DFT results

According to SCAN, CuMnSb (#119) has a theoretical band gap of 0.00 eV. Measurements on CuMnSb (F-43m) find a band gap of 0 eV (a metal, no gap).

At the MACE-MPA-0 (machine-learned potential) level, Ag$_{2}$LiScCl$_{6}$ (#225) (at 1.5 GPa) shows a volume per atom of 22.6 Å³/atom.

At the PBE+U level, SrMn$_{2}$V$_{2}$O$_{8}$ (#148) shows a volume per atom of 13.2 Å³/atom.

At the DFT-PBE level, a 2D sheet of germanium(II) selenide shows an ionization potential (IP) of 4.52 eV.

According to DFT-HSE06, scandium(III) nitride (#194) (shear strain of +3.38% between the [0001] and [1$\bar{1}$00] directions) has a theoretical band gap of 1.42 eV. As measured, unstrained ScN (Fm-3m) has a band gap of 0.9 eV.

At the HSE06@PBE level, monoclinic disodium carbonate (uniaxially strained by +3% along [001], zero transverse strain) shows a theoretical band gap of 5.73 eV.

At the MS2 level, TiSn$_{2}$SiO$_{8}$ (#156) shows a theoretical band gap of 3.41 eV.

According to PET-MAD-S 1.6 (machine-learned potential), Mg$_{3}$Cu$_{5}$ (#21) has a volume per atom of 14.0 Å³/atom.

According to HSEsol, NbTiCN (Cm) has a theoretical band gap of 0.00 eV.

At the DFT-PBE level, HfWO$_{5}$ (#9) (using the TiWO$_{5}$ cell parameters) shows an average nearest-neighbor distance of 1.857 Å and a Hf-site bond length averaged over the 6 nearest neighbours of 2.083 Å.

At the DFT-PBE level, Ge₃SSeTe (Cm, no. 8) (uniaxial strain ε = +0.8% along [001]) shows a maximum first-shell bond length around sulfur of 2.555 Å and an average transverse strain of -0.161 %.

At the DFT-PBE level, ordered Ga$_{0.5}$Al$_{0.5}$N (#156) (biaxial ε$_{∥}$ = +1%, (0001) plane) shows a theoretical smallest direct gap of 2.819 eV.

According to mBJ, LuNbO4 (P-4m2) has a m$_{h}$* (harmonic average over directions) of 2.140 m₀.

At the DFT-PBE level, Al$_{3}$PAs$_{2}$ (#44) (using the Ga$_{3}$PAs$_{2}$ cell parameters) shows a theoretical smallest direct gap of 1.621 eV.

At the DFT-PBEsol level, In$_{4}$NPSb$_{2}$ (#160) shows a density of electronic states g(E) within roughly 0.2 eV on either side of the Fermi level of 0.196 states/eV per atom.

According to GFN1-xTB (tight binding), ordered TiTe$_{0.25}$S$_{0.75}$ (#187) (shear strain of +4.5% between the [1$\bar{1}$00] and [11$\bar{2}$0] directions) has a density of electronic states g(E) within roughly 0.2 eV on either side of the Fermi level of 4.488 states/eV per atom.